Relaxed structures from a DFT study of Fe on Pb's site in Pb2ZrTiO6 (R3m)

They can include metastable forms and reference structures, such as a clean host or a free molecule. Learned potentials proposed many of the starting structures, and made any amorphous part.

A periodic cell (FeO36Pb11Ti6Zr6, charge +3, net moment 3 μB), relaxed in HSE06 with forces of up to 0.16 eV/Å left:
60
Lattice="5.7339 -6.621 -4.7477 -2.867 8.2762 -4.7477 5.7339 6.621 4.7477" pbc="T T T"
O 4.184 2.414 -7.582
Ti 2.936 1.659 -6.228
O 2.742 3.301 -5.351
O 4.268 0.791 -5.293
O 1.402 5.722 -5.283
O 7.18 5.796 -5.288
O 5.774 -1.712 -5.247
O 4.374 5.778 -5.239
Pb 0.258 3.119 -5
Pb 6.026 3.244 -4.904
Pb 8.548 8.15 -4.761
Zr 2.91 5.054 -4.047
Zr 5.592 0.113 -3.796
Zr 8.755 4.919 -3.839
O 7.265 -0.763 -2.939
O 7.017 4.189 -2.866
O 2.718 6.722 -2.892
O 8.491 6.684 -2.862
O 1.45 9.094 -2.865
O 4.246 -0.95 -2.773
O 5.853 1.817 -2.849
O 1.609 3.902 -2.773
O 7.198 9.021 -2.844
O 4.172 9.062 -2.787
O 4.158 3.975 -2.712
O -1.252 4.183 -2.692
Pb 5.43 -3.335 -2.58
Pb 8.56 1.372 -2.517
Pb 5.994 6.543 -2.482
Pb 0.169 6.789 -2.505
Pb 2.964 11.536 -2.401
Fe 2.889 3.181 -1.746
Ti -0.138 3.106 -1.637
Ti 8.642 -1.768 -1.453
Ti 5.903 3.336 -1.54
Ti 2.941 8.227 -1.475
Ti 2.839 -1.55 -1.432
O 1.575 2.534 -0.678
O 4.162 2.516 -0.668
O 8.619 -0.032 -0.591
O 5.785 4.957 -0.555
O 1.375 7.497 -0.571
O 7.096 7.509 -0.566
O 10.135 2.4 -0.497
O 7.127 2.5 -0.505
O 4.194 7.384 -0.487
O 2.762 9.902 -0.488
O 4.279 12.368 -0.543
O 2.892 -0.139 -0.353
Pb 5.59 0.036 -0.015
Pb 8.614 4.868 0.055
Pb 2.869 5.216 0.155
Zr 8.561 1.535 0.854
Zr 2.795 1.679 0.915
Zr 5.846 6.571 0.876
O 8.703 3.311 1.851
O 2.874 3.452 1.882
O 7.253 5.63 1.93
O 4.212 5.789 1.855
O 5.657 8.358 1.855

A periodic cell (FeO36Pb11Ti6Zr6, charge +1, net moment 5 μB), relaxed in HSE06:
60
Lattice="5.7339 -6.621 -4.7477 -2.867 8.2762 -4.7477 5.7339 6.621 4.7477" pbc="T T T"
O 4.316 2.337 -7.658
Ti 2.813 1.615 -6.225
O 4.305 0.826 -5.369
O 5.585 -1.688 -5.259
O 2.96 3.318 -5.336
O 1.452 5.809 -5.326
O 4.352 5.77 -5.33
O 7.181 5.794 -5.342
Pb 5.704 -6.529 -4.763
Pb 2.968 -1.597 -4.811
Pb 5.518 3.359 -4.83
Pb 3.003 8.158 -4.677
Zr 5.881 -0.055 -4.015
Zr 8.506 4.994 -3.877
Zr 2.773 4.873 -3.836
O 3.006 -3.166 -2.868
O 7.274 -0.915 -2.882
O 4.189 -0.657 -2.881
O 5.521 1.676 -2.867
O 7.067 4.004 -2.853
O 4.401 4.156 -2.909
O 2.992 6.677 -2.911
O 1.551 9.008 -2.909
O 4.277 9.009 -2.86
O 7.311 9.119 -2.875
O 1.273 4.095 -2.801
O 8.613 6.709 -2.849
Pb 8.776 1.803 -2.466
Pb 5.484 6.634 -2.47
Pb -0.181 6.772 -2.542
Pb 5.693 -3.343 -2.407
Fe 3.912 1.048 -2.011
Ti 2.805 -1.752 -1.51
Ti 8.566 -1.61 -1.491
Ti 0.091 3.285 -1.462
Ti 5.819 3.375 -1.513
Ti 2.845 8.355 -1.491
O 2.934 0.047 -0.678
O 4.25 2.411 -0.694
O 9.981 2.462 -0.586
O 1.458 7.447 -0.586
O 4.29 7.44 -0.562
O 2.904 9.922 -0.572
O 8.6 -0.031 -0.517
O 7.121 2.513 -0.529
O 5.644 4.925 -0.539
O 7.208 7.445 -0.519
O 4.362 12.423 -0.495
O 1.302 2.495 -0.411
Pb 3.028 5.013 -0.035
Pb 5.577 9.941 0.021
Zr 2.877 1.67 0.836
Zr 8.612 1.693 0.871
Zr 5.816 6.66 0.911
O 3.009 3.379 1.848
O 4.265 10.661 1.843
O 7.217 5.647 1.897
O 4.266 5.721 1.86
O 5.621 8.372 1.919
Pb 5.555 3.46 2.254

A periodic cell (FeO36Pb11Ti6Zr6, charge +3, net moment 3 μB), relaxed in DD-RSH-CAM with forces of up to 0.12 eV/Å left:
60
Lattice="5.7339 -6.621 -4.7477 -2.867 8.2762 -4.7477 5.7339 6.621 4.7477" pbc="T T T"
O 4.186 2.407 -7.583
Ti 2.94 1.665 -6.226
O 2.742 3.304 -5.364
O 5.751 -1.71 -5.265
O 4.276 0.806 -5.289
O 1.405 5.731 -5.298
O 7.17 5.782 -5.299
O 4.365 5.787 -5.241
Pb 0.271 3.102 -4.993
Pb 6.048 3.246 -4.888
Pb 8.528 8.146 -4.747
Zr 2.908 5.066 -4.057
Zr 5.587 0.122 -3.786
Zr 8.764 4.917 -3.827
O 7.259 -0.755 -2.94
O 7.022 4.174 -2.87
O 2.716 6.734 -2.904
O 8.49 6.683 -2.861
O 1.441 9.096 -2.867
O 4.24 -0.943 -2.772
O 5.845 1.821 -2.848
O 1.598 3.896 -2.802
O 7.201 9.022 -2.85
O 4.167 9.057 -2.797
O 4.166 3.981 -2.731
O -1.251 4.158 -2.705
Pb 5.401 -3.344 -2.571
Pb 8.553 1.365 -2.491
Pb 5.997 6.541 -2.455
Pb 0.191 6.801 -2.467
Pb 2.96 11.546 -2.378
Fe 2.886 3.142 -1.781
Ti -0.152 3.095 -1.645
Ti 8.631 -1.773 -1.45
Ti 5.91 3.334 -1.542
Ti 2.949 8.233 -1.475
Ti 2.836 -1.545 -1.429
O 1.561 2.536 -0.679
O 4.172 2.521 -0.67
O 8.626 -0.041 -0.591
O 5.817 4.959 -0.571
O 1.396 7.508 -0.571
O 7.11 7.517 -0.563
O 10.128 2.386 -0.514
O 7.137 2.494 -0.527
O 4.214 7.404 -0.502
O 2.772 9.912 -0.499
O 4.273 12.381 -0.54
O 2.898 -0.139 -0.352
Pb 5.574 0.051 0.011
Pb 8.608 4.862 0.086
Pb 2.877 5.21 0.173
Zr 8.551 1.533 0.856
Zr 2.789 1.678 0.924
Zr 5.843 6.562 0.88
O 8.702 3.304 1.849
O 2.856 3.457 1.882
O 7.257 5.634 1.928
O 4.218 5.793 1.859
O 5.668 8.35 1.855

A periodic cell (FeO36Pb11Ti6Zr6, charge +1, net moment 3 μB), relaxed in DD-RSH-CAM with forces of up to 0.14 eV/Å left:
60
Lattice="5.7339 -6.621 -4.7477 -2.867 8.2762 -4.7477 5.7339 6.621 4.7477" pbc="T T T"
O 4.323 2.343 -7.676
Pb 2.826 4.925 -7.133
Ti 2.809 1.612 -6.228
O 4.295 0.824 -5.399
O 7.184 5.792 -5.358
O 5.569 -1.676 -5.256
O 2.952 3.311 -5.337
O 1.448 5.816 -5.326
O 4.376 5.768 -5.342
Pb 2.96 -1.601 -4.816
Pb 5.485 3.399 -4.833
Pb 5.704 -6.527 -4.749
Pb 3.046 8.122 -4.651
Zr 5.878 -0.049 -4.021
Zr 8.498 4.995 -3.877
Zr 2.755 4.863 -3.818
O 3.021 -3.154 -2.875
O 7.278 -0.905 -2.892
O 4.185 -0.615 -2.864
O 5.481 1.657 -2.853
O 7.061 3.999 -2.851
O 4.408 4.174 -2.924
O 2.983 6.658 -2.887
O 8.599 6.716 -2.863
O 1.551 9.008 -2.907
O 7.319 9.134 -2.888
O 1.259 4.102 -2.79
O 4.29 9.004 -2.839
Pb -0.173 6.777 -2.531
Pb 8.776 1.796 -2.448
Pb 5.485 6.623 -2.435
Fe 4.053 0.963 -1.925
Ti 2.811 -1.749 -1.526
Ti 8.582 -1.61 -1.506
Ti 5.811 3.367 -1.529
Ti 2.836 8.356 -1.495
Ti 0.085 3.288 -1.448
O 2.964 0.074 -0.728
O 4.248 2.358 -0.741
O 9.966 2.481 -0.588
O 5.632 4.908 -0.553
O 1.446 7.449 -0.588
O 4.273 7.43 -0.56
O 2.899 9.916 -0.572
O 8.611 -0.034 -0.524
O 7.116 2.516 -0.536
O 7.199 7.446 -0.53
O 4.367 12.429 -0.517
O 1.267 2.512 -0.38
Pb 3.029 5.049 -0.026
Pb 5.561 9.939 0.048
Zr 2.878 1.682 0.817
Zr 8.605 1.691 0.869
Zr 5.828 6.668 0.92
O 3.021 3.384 1.831
O 4.254 10.672 1.836
O 7.201 5.615 1.886
O 4.266 5.731 1.854
O 5.612 8.379 1.921
Pb 5.578 3.455 2.264

A periodic cell (FeO36Pb11Ti6Zr6, charge +1, net moment 5 μB), relaxed in DD-RSH-CAM with forces of up to 0.15 eV/Å left:
60
Lattice="5.7339 -6.621 -4.7477 -2.867 8.2762 -4.7477 5.7339 6.621 4.7477" pbc="T T T"
O 4.315 2.346 -7.667
Pb 2.823 4.934 -7.126
Ti 2.808 1.614 -6.23
O 4.296 0.827 -5.386
O 7.176 5.798 -5.35
O 5.597 -1.685 -5.269
O 2.954 3.311 -5.335
O 1.441 5.796 -5.332
O 4.354 5.781 -5.343
Pb 2.978 -1.596 -4.79
Pb 5.508 3.366 -4.81
Pb 5.711 -6.527 -4.745
Pb 3.01 8.147 -4.644
Zr 5.895 -0.057 -4.021
Zr 8.495 4.998 -3.874
Zr 2.759 4.865 -3.829
O 2.997 -3.165 -2.87
O 7.287 -0.912 -2.893
O 4.204 -0.66 -2.889
O 5.526 1.666 -2.873
O 7.055 4.016 -2.853
O 4.394 4.153 -2.918
O 2.986 6.673 -2.919
O 8.61 6.717 -2.859
O 1.549 9.005 -2.903
O 4.272 9.005 -2.874
O 7.308 9.123 -2.88
O 1.264 4.091 -2.803
Pb -0.187 6.782 -2.528
Pb 8.773 1.806 -2.443
Pb 5.484 6.628 -2.443
Fe 3.955 1.021 -1.985
Ti 2.8 -1.756 -1.513
Ti 8.57 -1.609 -1.498
Ti 0.092 3.285 -1.456
Ti 5.821 3.374 -1.516
Ti 2.84 8.359 -1.491
O 2.947 0.036 -0.686
O 4.267 2.4 -0.699
O 9.984 2.47 -0.586
O 5.646 4.926 -0.556
O 1.456 7.447 -0.6
O 4.285 7.442 -0.573
O 2.897 9.917 -0.573
O 8.589 -0.029 -0.529
O 7.131 2.52 -0.542
O 7.206 7.45 -0.522
O 4.352 12.42 -0.516
O 1.299 2.498 -0.412
Pb 3.038 5.012 -0.02
Pb 5.562 9.945 0.041
Zr 2.879 1.676 0.833
Zr 8.614 1.695 0.871
Zr 5.823 6.662 0.919
O 3.013 3.381 1.841
O 4.254 10.666 1.832
O 4.273 5.718 1.855
O 7.222 5.651 1.893
O 5.615 8.377 1.914
Pb 5.558 3.458 2.274
